DFT results

crystal  space group  system  experiment  method  result
GaBiSe  P21/m  on the lattice of AlBiSe  -  HSE06+D3(BJ)  calculated smallest direct gap 0.893 eV
AsBSi$_2$  I$\bar{4}$2d, no. 122  +1.5% biaxial strain in the (001) plane, other dimensions held  -  PBE0  calculated smallest direct gap 1.302 eV
S$_5$SeZr$_3$  R3, no. 146  -  -  HSE06+D3(BJ)  calculated smallest direct gap 1.961 eV
Ca$_4$OPSb  I4mm, no. 107  -  -  WC  calculated smallest direct gap 1.282 eV
ordered Ga$_{0.2}$Al$_{0.8}$As$_{0.8}$Sb$_{0.2}$  Imm2, no. 44  -  -  DD-r2SCANH  calculated smallest direct gap 2.003 eV
AsCdNTh  R$\bar{3}$m, no. 166  -0.75% uniaxial strain along [11-20]  -  HSE06  calculated smallest direct gap 1.166 eV; energy relative to the unstrained cell 0.462 meV/atom; uniaxial stress, positive in tension -0.958 GPa
AlN  F$\bar{4}$3m, no. 216  +1.5% uniaxial strain along [111]  AlN (F-43m): smallest direct gap 5.93 eV (film, spectroscopic ellipsometry)  LDA  calculated smallest direct gap 4.217 eV
ordered CaCd$_{0.5}$Zn$_{0.5}$TeSe  Pmm2, no. 25  -  -  HSE06  calculated smallest direct gap 1.972 eV
Ga$_3$O$_7$V  R3m, no. 160  -  -  sX-LDA  calculated smallest direct gap 4.994 eV
Ga2PSb  R3m  -2.4% biaxial strain in the (0001) plane  -  revPBE0+SOC  calculated smallest direct gap 0.744 eV; energy relative to the unstrained cell 13.76 meV/atom; mean in-plane stress, positive in tension -3.876 GPa
CaLa$_2$O$_6$Sn  R$\bar{3}$, no. 148  on the lattice of La2PbSnO6  -  HSE06  calculated smallest direct gap 5.382 eV
CrVO4-type O$_4$PTl  -  -  -  DD-r2SCANH  calculated smallest direct gap 4.003 eV